Computed values

At the PBE level, SnSi7 (P-43m) shows a volume of 22 Å³ per atom.
According to PBEsol, the strontium bismuth oxide SrBi2O6 (P-31m, No. 162) (-3% uniaxial strain parallel to [0001]) has a lowest ω_opt(Γ) (< 0 if imaginary) of 78.93 cm^-1, an orientationally averaged electronic relative permittivity ε_r,∞ of 4.590 and a n_∞ (orientational average) of 2.142.
At the PBE level, La2Y2N3F3 (Pm, No. 6) (+1.6% uniaxial strain parallel to [001]) shows a largest F–ligand distance in the first coordination shell of 3.149 Å and a mean transverse strain ε_trans of -0.614 %.
According to PET-OMat-S (machine-learned potential), In2GaPAs2 (Imm2, No. 44) has a G_H of 29.96 GPa, an isotropic Young's modulus in the Voigt–Reuss–Hill (VRH) scheme of 75.89 GPa, a Poisson's ratio (Hill) of 0.267, a Vickers hardness H_V from an empirical formula of 4.524 GPa, a longitudinal sound speed in the polycrystalline material of 4.335 km s⁻¹ and a S-wave velocity of the polycrystalline material of 2.446 km s⁻¹.
According to PET-OMat-S (machine-learned potential), a sheet of Sb4Se3Te3 (+2.25% uniaxial strain along a shortest lattice vector, other dimensions held) has a strain energy of 2.713 meV atom⁻¹ and a uniaxial stress (tension positive) of 1.199 N/m.
According to PBEsol, In2B2P3As (Pmm2, No. 25) ((100) biaxial strain, ε_∥ = +1.5%, ε_⊥ = 0) has a calculated bandgap of 0.0 eV.
According to PBEsol, intermetallic PtNiAl3 (P3m1, No. 156) ((11-20) biaxial strain, ε = -1.5%) has an electronic density of states near the Fermi level (within about 0.2 eV) of 0.209 states/eV per atom, a strain energy of 6.469 meV atom⁻¹ and a mean in-plane normal stress in the tension-positive convention of -4.812 GPa.
According to PBEsol, MnFePdNi (Pmm2) has a calculated bandgap of 0.0 eV.
According to PBEsol, awaruite (FeNi3) has an elastic constant C12 of 178.7 GPa, an elastic constant C44 of 149.1 GPa and a maximum spin magnetic moment on a single atom of 2.833 μB. Experimentally, it has a C12 of 148 GPa (298 K), a C44 of 124 GPa (298 K) and an ordered moment of 2.99 μB (Cu3Au type, for Fe, ordered state).
According to PBEsol, InSbSeTe2 (Imm2, No. 44) ((001) biaxial strain, ε = +1.2%) has an electronic density of states near the Fermi level (within about 0.2 eV) of 0.440 states/eV per atom, a strain energy of 2.163 meV atom⁻¹ and a mean in-plane normal stress in the tension-positive convention of 1.009 GPa.
At the PBEsol level, KTaO3 (Pm-3m) (-3.6% biaxial strain in the (001) plane) (remark: without LO-TO splitting) shows a highest optical phonon frequency at Γ of 688 cm^-1. Experimentally, unstrained KTaO3 (Pm-3m) has a highest zone-centre phonon of 546 cm⁻¹ (single crystal, 300 K, hyper-Raman scattering).
According to PBEsol, Bi2FeAlO6 (Amm2) (remark: not the ground state) has a total magnetic moment per atom of 0.4 μB/atom.
According to LDA, the barium strontium telluride Ba3SrTe4 (Pm-3m, No. 221) has a m_e* of 0.29 m_e.
At the PET-OMAD-S (machine-learned potential) level, TaCu (P4/mmm) shows an elastic constant C44 of 98.32 GPa.
At the MACE-MPA-0 (machine-learned potential) level, the vanadium molybdenum arsenide VMoAs2 (P-6m2, No. 187) shows a G_H of 48.55 GPa, an isotropic Young's modulus in the Voigt–Reuss–Hill (VRH) scheme of 130.7 GPa, an elastic constant C11 of 204.4 GPa, an elastic constant C12 of 77.91 GPa, an elastic constant C13 of 123.3 GPa and an elastic constant C33 of 231.3 GPa.
At the PET-MAD-S 1.6 (machine-learned potential) level, the mercury zinc selenide HgZnSe2 (P3m1, No. 156) shows a G_H of 19.04 GPa, an isotropic Young's modulus in the Voigt–Reuss–Hill (VRH) scheme of 50.91 GPa, an elastic constant C11 of 74.16 GPa, an elastic constant C12 of 39.82 GPa, an elastic constant C13 of 34.87 GPa and an elastic constant C33 of 103.8 GPa.
At the PBE level, MoSi3C4 (Cm, No. 8) (-3% uniaxial strain parallel to [001]) shows a strain energy of 10.33 meV atom⁻¹ and a σ_uniaxial (tensile > 0) of -9.731 GPa.
At the MACE-MPA-0 (machine-learned potential) level, the thallium silver tin sulfide Tl2Ag2SnS4 (Ibam, No. 72) shows a volume of 26 Å³ per atom.
According to PBEsol, SrTaP2Cl (Ima2, No. 46) ((001) biaxial strain, ε = +2.4%) has a largest Sr–ligand distance in the first coordination shell of 3.661 Å and an out-of-plane strain ε_⊥ for the (001) orientation of -3.338 %.
At the MACE-MPA-0 (machine-learned potential) level, Hg2SeTe (P3m1) shows a volume of 34 Å³ per atom.
At the PBE level, the indium aluminum nitride InAl5N6 (P31m, No. 157) shows a volume of 11 Å³ per atom.
According to PBE+D3(BJ), Mo2S3Se (P-3m1, No. 164) has a volume of 18 Å³ per atom.
At the SevenNet-l3i5 (machine-learned potential) level, L12 SiNi3 shows a volume of 11 Å³ per atom.
At the PET-OMAD-S (machine-learned potential) level, GeSi7C8 (Pm) shows a Debye temperature from elastic constants of 1032 K.
At the PET-MAD-S 1.6 (machine-learned potential) level, the barium mercury oxide BaHgO2 (R-3m, No. 166) shows a volume of 24 Å³ per atom. Experiment gives BaHgO2 (P6322) a volume of 20.59 Å³/atom (diffraction).
According to PET-OMat-S (machine-learned potential), an ultrathin sheet of indium gallium sulfide InGaS2 (cell parameters taken from InGaSe2) has a lowest ω_opt(Γ) (< 0 if imaginary) of 52.66 cm^-1.
According to MACE-MPA-0 (machine-learned potential), an ultrathin sheet of In3GaSe3S (biaxial in-plane strain ε = -1.2%) has a strain energy of 2.462 meV atom⁻¹ and a mean in-plane 2D stress (positive = tensile) of -0.979 N/m.
At the PBEsol level, Ba2AlNbO6 (Fm-3m) (remark: without LO-TO splitting) shows a highest optical phonon frequency at Γ of 760 cm^-1.
According to PBE, an ultrathin sheet of YI3 (yttrium(III) iodide) has an ionisation energy of 6.6 eV.
At the rev-vdW-DF2 level, the tungsten molybdenum telluride WMo3Te8 (Imm2, No. 44) (-1.5% uniaxial strain parallel to [100]) shows a volume of 25 Å³ per atom.
According to PBEsol, In2BAlN4 (Pm, No. 6) has a theoretical density of 5.766 g/cc, a mean nearest-neighbor separation of 1.786 Å, a unit cell dimension a of 5.283 Å, a b-axis length of 3.226 Å, a c-axis lattice parameter of 5.466 Å and a ∠(a, c) of the conventional cell of 90.95 °.
According to r²SCAN, CdAl2Se4 (Fd-3m) has a Poisson's ratio (Hill) of 0.322, a longitudinal sound speed in the polycrystalline material of 4.703 km s⁻¹, a S-wave velocity of the polycrystalline material of 2.408 km s⁻¹ and a Debye temperature from elastic constants of 282.9 K.